Calculated properties

We ran DFT-PBEsol on Na₂Se₅ (space group C2/m) and found that its G_H is 7.45 GPa, its Young's modulus E in the Hill approximation is 20.58 GPa, its isotropic Poisson ratio (VRH) is 0.380, its longitudinal sound velocity v_l (polycrystalline) is 2.986 km s⁻¹, its aggregate shear-wave velocity V_S is 1.313 km s⁻¹ and its θ_D^el is 152.6 K.
We ran r2SCAN+D3(BJ) on Pt3Se4Te2 (space group P3m1) (at 1 GPa) and found that its mean atomic volume is 21.4 Å³ per atom.
When SrInZn₂Ga (space group Imm2) is calculated with SOGGA11, the enthalpy of formation is -0.37 eV/atom.
When AgCdInSe₃ (space group Cm) is calculated with DFT-PBEsol (remark: without LO-TO splitting), the highest phonon wavenumber at q = 0 (without LO–TO splitting) is 217 cm^-1.
We ran DFT-PBEsol on MgCa₃O₄ (space group Pmmm) and found that its enthalpy of formation is -2.93 eV/atom.
We ran MACE-MPA-0 (machine-learned potential) on Ru₇Ir (space group Fmm2) and found that its enthalpy of formation is -0.03 eV/atom.
We ran hybrid DFT (HSE06) on SrAl₂O₄ (space group Fd3̄m) and found that its computed lowest direct bandgap is 5.439 eV and its hole effective mass (harmonic mean over directions) is 1.911 m0. As measured, SrAl2O4 (P21) has an optical gap of 6.5 eV (onset of fundamental absorption in VUV spectra).
When SrCaRhGa (space group R3m) is calculated with SevenNet-l3i5 (machine-learned potential) (remark: without LO-TO splitting), the highest phonon wavenumber at q = 0 (without LO–TO splitting) is 223 cm^-1.
We ran DFT (r2SCAN) on InSb-IV (space group Cmcm) and found that its lowest optical phonon frequency at Γ (imaginary shown as negative) is 16.99 cm^-1.
When IrSi (space group Pnma) (cell parameters taken from NiSi) is calculated with MS-B86bl, the density of electronic states g(E) within roughly 0.4 eV on either side of the Fermi level is 0.448 states/eV per atom.
When CsKPdCl₄ (space group Pmmm) (-3% (001) biaxial strain) is calculated with hybrid DFT (HSE06), the computed lowest direct bandgap is 3.185 eV.
When Ba₄SSe₃ (space group R3̄m) is calculated with B3PW91, the computed lowest direct bandgap is 3.532 eV.
When CaZrV₂O₈ (space group I4̄m2) is calculated with DFT-PBEsol, the lowest optical phonon frequency at Γ (imaginary shown as negative) is 85.53 cm^-1, the directionally averaged lattice thermal conductivity κ_L at 300 K is 5.954 W/m-K, the c-axis lattice thermal conductivity at 300 K is 7.364 W/m-K and the average lattice thermal conductivity of the isotopically pure crystal at 300 K is 5.973 W/m-K.
We ran HSEsol on Ru₅Ni (space group P6̄m2) (under 20 GPa) and found that its mean atomic volume is 12.0 Å³ per atom.
When Hf₃TiN₄ (space group I4/mmm) is calculated with hybrid DFT (HSE06), the computed VBM–CBM gap is 0.00 eV.
When CaSiN₂ (space group I4̄2d) is calculated with DFT (LDA), the hole effective mass (harmonic mean over directions) is 1.248 m0.
We ran hybrid DFT (HSE06) on CaMg2N2 (space group P-3m1) (-2.25% uniaxial strain along [0001], other dimensions held) and found that its computed VBM–CBM gap is 3.43 eV. When unstrained CaMg2N2 (trigonal P-3m1) is measured, the band gap is 3.2 eV (powder, 300 K, diffuse reflectance).
We ran DFT-PBEsol on TaIr₂Cu (space group I4/mmm) (-1.6% (001) biaxial strain) and found that its mean atomic volume is 14.1 Å³ per atom.
We ran Hartree-Fock on Lu₂In₃Ga₃N₈ (space group P3m1) (cell parameters taken from Sc₂In₃Ga₃N₈) (remark: without LO-TO splitting) and found that its highest phonon wavenumber at q = 0 (without LO–TO splitting) is 821 cm^-1.
We ran r2SCAN+SOC on HfTa₂WO₁₀ (space group P4mm) ([110], [001] shear strain component = +3.6%) and found that its strain-induced change in total energy is 1.107 meV per atom and its shearing stress is 0.784 GPa.
When CuGa₃P₂S₂ (space group P4̄m2) is calculated with r2SCAN+D3(BJ)-ATM, the enthalpy of formation is -0.63 eV/atom.
We ran HSE06+D3(BJ) on AuAsCO (space group P2₁/m) and found that its computed VBM–CBM gap is 1.74 eV.
We ran HSE12s on Ta₂Cu (space group I4/mmm) and found that its mean atomic volume is 16.2 Å³ per atom.
When SrInAlGe2 (space group P3m1) is calculated with hybrid DFT (HSE06), the mean atomic volume is 25.1 Å³ per atom.